Simulation summary

In experiments on Cs6OCl4 (R-3c), a = 13.247, c = 16.58 Å (diffraction). According to PBEsol, Cs$_{6}$OCl$_{4}$ [R-3c] has a cell length a of 13.13 Å and a unit cell dimension c of 16.52 Å. At the PBE+D3(BJ) level, ZrHfSe$_{4}$ [C2/m] shows a cell length a of 13.71 Å, a lattice parameter b of 3.730 Å, a unit cell dimension c of 6.446 Å, a mass density of 6.685 g/cm3, an average nearest-neighbor distance of 2.671 Å and a β (conventional cell) of 118.0 °. At the PBE level, a (11-20) slab of In$_{2}$NP [P3m1] (t$_{film}$ = 3.9 Å) shows a conduction band minimum below the vacuum level of 3.82 eV. According to PBE, the neutral point defect $\mathrm{V_{Si}}$ in C54 titanium disilicide (36-atom simulation cell) has a density of electronic states g(E) within roughly 0.4 eV on either side of the Fermi level of 0.442 states/eV per atom.